With PBEsol, we obtain for copper zinc silicon sulfide (Pc) (+0.75% biaxial strain in the (001) plane) a volume per atom of 18 Å³ per atom. When unstrained Cu2ZnSiS4 (Pmn21) is measured, the volume is 18.26 Å³/atom (296 K, diffraction).
With PBEsol, we obtain for Nb4VCrC2N4 (Cm) (+1.5% biaxial strain in the (100) plane) a volume per atom of 10 Å³ per atom.
With vdW-DF-C09, we obtain for B8 magnesium oxide a volume per atom of 10 Å³ per atom. Experiment gives MgO (Fm-3m) a volume of 9.33 Å³/atom (diffraction).
Calculations on bismuth ferrite (R-3c) with vdW-DF-cx (remark: doubtful) yield a volume per atom of 11 Å³ per atom. In experiments on BiFeO3 (R3c), the volume is 12.47 Å³/atom (295 K, diffraction).
With PBEsol, we obtain for LaPtSi (I41md) a volume per atom of 22 Å³ per atom.
Calculations on stannite Cu2ZnGeSe4 (I-42m) (-2% biaxial strain in the (001) plane) with HSE06 yield a volume per atom of 22 Å³ per atom. In experiments on unstrained Cu2ZnGeSe4 (I-42m), the volume is 21.73 Å³/atom (diffraction).
With optB88-vdW, we obtain for PtInF6 (C2/m) a volume per atom of 14 Å³ per atom.
With PET-OMAD-S+D3(BJ) (machine-learned potential), we obtain for SiBr4 (I-42m) a volume per atom of 31 Å³ per atom. In experiments on SiBr4 (P21/c), the volume is 33.91 Å³/atom (147 K, diffraction).